At the LDA level, Hf2SSe2Te [P3m1] shows an enthalpy of formation of -1.29 eV/atom.
According to GGA-PBEsol, AlVO₄ (aluminum vanadium oxide) [Fd3̄m] has an enthalpy of formation of -2.51 eV/atom.
According to r²SCAN, HfSiC₂ [P6₃mc] (at 5 GPa) (remark: without LO-TO splitting) has an ω_max(Γ) of 885 cm⁻¹.
According to r²SCAN, AgHg₂InSe₄ (silver mercury indium selenide) [I4̄2m] has an atomic volume of 28.8 Å³ per atom.
At the GGA-PBEsol level, BaSbAs [Amm2] (at 3 GPa) (remark: doubtful) shows a density of electronic states g(E) within roughly 0.2 eV on either side of the Fermi level of 0.299 states/eV per atom.
At the r2SCAN+SOC level, ordered In₀.₇₅Ga₀.₂₅Sb [P4̄m2] shows an atomic volume of 33.6 Å³ per atom.
At the r2SCAN+D3(BJ) level, In2Ga2S3Se [P3m1] (at 1.5 GPa) (remark: without LO-TO splitting) shows an ω_max(Γ) of 341 cm⁻¹.
According to GAM, K₃HCl₂ [P3̄m1] has an incompressibility of 16 GPa.
At the HISS level, ordered In₀.₇₅Ga₀.₂₅As [R3m] shows a calculated direct gap Eg,dir of 0.588 eV. In experiments on In0.75Ga0.25As (alloy, F-43m), the band gap is 0.57 eV (12 K, band-to-band photoluminescence peak).
According to r²SCAN, TiIrRhPt [Pmmm] (+1.5% uniaxial strain along [100]) has a longest Pt–X distance (X = first-shell neighbor) of 2.740 Å and an avg. transverse strain εT of -0.463 %.
According to MACE-MPA-0 (machine-learned potential), FeMo2Mn [F-43m] has an atomic volume of 14.0 Å³ per atom.
According to HSE, ε1-Cu₃Ge (-1.5% uniaxial strain along [001]) has a lowest Γ-point phonon frequency excluding acoustic modes (imaginary reported as negative) of 104.8 cm⁻¹.